## Lu6As2Sb3Bi in C2/m
r²SCAN results
electronic density of states near the Fermi level (within about 0.4 eV): 0.116 states/eV per atom

## LaPbRuSi in P2_1/m, No. 11, uniaxially strained by +1% along [010]
GGA-PBEsol results
electronic density of states near the Fermi level (within about 0.2 eV): 0.421 states/eV per atom
E_strain: 0.801 meV atom⁻¹
stress along the uniaxial loading direction (positive for tension): 1.193 GPa

## GeNi3PdSi3 in R3, No. 146
r²SCAN results
cell volume per atom: 12.3 Å^3/atom

## AgAuSr in C2/m, No. 12
SevenNet-l3i5 (machine-learned potential) results
compression modulus: 49 GPa

## AsGa2In2PSb2 in Amm2, No. 38
MS1 results
enthalpy of formation: -0.16 eV per atom

## HfSSe7Ti3 in Cm, No. 8
r2SCAN+rVV10 results
enthalpy of formation: -1.40 eV per atom

## Bi2OS2 in P4/nmm, No. 129, 2 GPa
vdW-DF-cx results
mh* (harmonic average over directions): 0.191 m0

## FePb2C6P6 in P-3
LDA results
remark: doubtful
mh* (harmonic average over directions): 0.730 m0

## CO2 in P4_2/mnm, No. 136
r2SCAN+D3(BJ) results
compression modulus: 9 GPa
lab value: CO2 (Pa-3): bulk modulus = 8 GPa (from measured speeds of sound)

## AsHf4SSi2 in P-6m2, No. 187
GGA-PBEsol results
cell volume per atom: 18.6 Å^3/atom

## Al2Ga4PSb5 in P3m1, No. 156, uniaxially strained by +1.5% along [1-100]
SevenNet-0 (machine-learned potential) results
cell volume per atom: 28.5 Å^3/atom

## tellurite (O2Te), uniaxially strained by -0.8% along [001]
HSE06+D3 results
theoretical energy gap: 3.44 eV
lab value: unstrained O2Te (Pbca): optical gap = 3.7 eV (optical absorption)

## AgS2Tl in R-3m, No. 166
GGA-PBEsol results
electronic density of states near the Fermi level (within about 0.2 eV): 0.541 states/eV per atom
average Fermi velocity: 4.695 10⁵ m/s

## cubic BiO2
MS-B86bl results
cell volume per atom: 13.9 Å^3/atom
lab value: BiO2 (P21/m): volume = 23.80 Å³/atom (298 K, diffraction)

## AgAl4IrSc2 in Amm2, No. 38
GGA-PBEsol results
enthalpy of formation: -0.61 eV per atom

## Cl5K2MoO in I4mm, No. 107, uniaxially strained by -2% along [100]
r²SCAN results
cell volume per atom: 25.4 Å^3/atom
lab value: unstrained Cl5K2MoO (Pnma): volume = 25.21 Å³/atom (diffraction)